With HSE06, we obtain for Cd_Sc in ScBi2InO6 (space group #146) (14.3% Cd) a total spin moment per cell of 1 Bohr magnetons.
Calculations on the (100) facet of MgAg2GeS4 (space group #82) (8.5 Å film) with PET-OMat-S (machine-learned potential) yield a specific surface energy of 0.51 J/m2.
Calculations on a neutral Pt-on-Ni antisite (site 1 of 2) in CoPtNi6 (space group P-6m2) (24-atom cell) with PBEsol yield a density of states N(E) averaged over approximately EF ± 0.4 eV of 1.465 states/eV per atom, a degree of spin polarisation around EF of -63.66 %, a total spin moment per cell of 17.87 Bohr magnetons and a largest local spin magnetic moment μ_spin of 1.893 Bohr magnetons.
Calculations on BaAg2BSe4 (space group I-42m) with SevenNet-0 (machine-learned potential) yield an average volume per atom of 25.0 Å^3/atom.
Calculations on Sn_Sb in CdAlSbSe (space group #160) (1 in 16) with r²SCAN yield a unit-cell parameter a of 4.343 angstrom, a c-axis lattice parameter of 21.33 angstrom, a mean distance between the dopant and its 4 nearest neighbours of 2.666 angstrom and a ΔV/V (per-atom volumes) of 0.113 %.
Calculations on a (0001) film of TaRh3 (about 11 Å thick, with Co for the outermost Rh) with PBEsol yield a mean nearest-neighbour (NN) spacing of 2.564 angstrom, a geometric thickness (center to center of the outermost atoms) of 8.546 angstrom and a separation between a replacement atom and the closest atom in the rest of the thin film of 2.518 angstrom.
Calculations on Ba3Al2Ge2 (space group #71) with HSE06 yield a calculated band gap of 0.00 eV.
Calculations on P_Se (next to 1 Mg and 3 Zn) in ordered Mg0.5Zn0.5Se (space group #156) (1 in 18) with r²SCAN yield a unit-cell parameter a of 4.087 angstrom, a c-axis lattice parameter of 6.727 angstrom, a mean distance between the dopant and its 4 nearest neighbours of 2.386 angstrom and a ΔV/V (per-atom volumes) of -0.548 %.
With r²SCAN+rVV10, we obtain for the (010) surface of V2Ti2O7 (space group P-1) (15.0 Å film) an ionization potential (IP) of 5.54 eV.
Calculations on Li_Cu (4-fold site) in Sr2AgCu3As4 (space group #21) (1 in 9) with TASK yield a density of states N(E) averaged over approximately EF ± 0.4 eV of 0.317 states/eV per atom.
Calculations on V_Te^0 (next to 2 Mg, 3 Pb and 1 Sn) in MgPb3Sn2Te6 (space group #2) (36-atom cell, from the pure elements) with PET-OMat-S (machine-learned potential) yield a formation energy of 2.00 eV.
With HSE06, we obtain for Nb substituting for Sn in ilmenite-type ZnSnO3 (space group R-3) (1 in 8) a calculated largest Eg near the Fermi energy of 3.290 eV and a calculated E_gap (HOMO-LUMO) of 0.000 eV. In experiments on undoped ZnSnO3 (R-3), the band gap is 3.7 eV (powder, optical absorption).